| formula | symmetry | system | method | remark | mean atomic volume [Å³ per atom] | measured |
|---|---|---|---|---|---|---|
| Sr2NbSnO6 | I4/m | - | SevenNet-0 (machine-learned potential) | - | 13.8 | - |
| trigonal ZrWAg2S4 | P3m1, trigonal | at 1 gigapascals | PBE+D3(BJ) | - | 18.0 | - |
| rhombohedral scandium aluminate | R-3c, rhombohedral | - | DFT-r2SCAN | - | 9.4 | ScAlO3 (Pnma): volume = 9.30 Å³/atom (293 K, diffraction) |
| orthorhombic tungsten dioxide | Cmcm, orthorhombic | - | MACE-MPA-0 (machine-learned potential) | doubtful | 10.6 | WO2 (P21/c): volume = 11.09 Å³/atom (diffraction) |